orthorhombic lanthanum tantalate(010) surface, t_film = 22.5 Å
functional: DFT-PBE
ionization potential (IP): 6.1 eV

zinc blende Si₀.₅Ge₀.₅(110) surface, 15.7-Å-thick slab passivated with hydrogen
functional: DFT-PBE
ionization potential (IP): 4.4 eV

Zn2SSe (R3m), (11-20) surface, 5.8 Å film
functional: DFT-PBE
ionization potential (IP): 5.8 eV

In₄Te₂SeS, 2D sheet
functional: DFT-PBEsol
ionization potential (IP): 5.7 eV

WSSe (R3m, #160), 2D sheet, layer count 2
functional: PBE+D3(BJ)
remark: doubtful
ionization potential (IP): 4.3 eV

pyrite-type iron diselenide(001) surface, t_film = 11.4 Å
functional: revPBE
remark: doubtful
ionization potential (IP): 4.7 eV

In₃Al₂As₄Sb(010) surface (Cm, #8), t_film = 4.3 Å
functional: DFT-PBEsol
ionization potential (IP): 5.2 eV

thortveitite-type In2Ge2O7 (C2/m), (110) surface, 5.3 Å film
functional: PBEsol+D3
ionization potential (IP): 7.3 eV

tin monoxide (SnO) (Pmn2₁, #31), 2D sheet, layer count 2
functional: revTPSS
ionization potential (IP): 5.2 eV
experiment: SnO (P4/nmm): ionisation energy = 4.65 eV (film, p-type, measured in air, photoelectron spectroscopy in air)

Li2CdZnP2 (R3m), (11-20) surface, 6.3 Å film
functional: PBE0@PBE
ionization potential (IP): 5.2 eV

ordered GeS₀.₅Se₀.₅ (Pmc2₁, #26), 2D sheet, layer count 2
functional: HSE06@PBE
remark: doubtful
ionization potential (IP): 4.9 eV
experiment: GeS0.5Se0.5 (alloy, Pnma): ionisation energy = 5.6 eV (XPS)

SnHf3O8 (Immm), (001) surface, 10.2 Å film
functional: DFT-PBE
ionization potential (IP): 7.1 eV

monoclinic zirconia(010) surface (P2₁/c, #14), t_film = 7.9 Å
functional: DFT (LDA)
ionization potential (IP): 3.8 eV

ferroelectric lithium tantalate(112̄0) surface, t_film = 5.2 Å
functional: DFT-r2SCAN
ionization potential (IP): 6.6 eV

GaP, (110) film, about 8 Å thick
functional: DFT-PBEsol
ionization potential (IP): 5.4 eV

ordered In₀.₅Ga₀.₅Se, 2D sheet
functional: HSE03
remark: doubtful
ionization potential (IP): 5.6 eV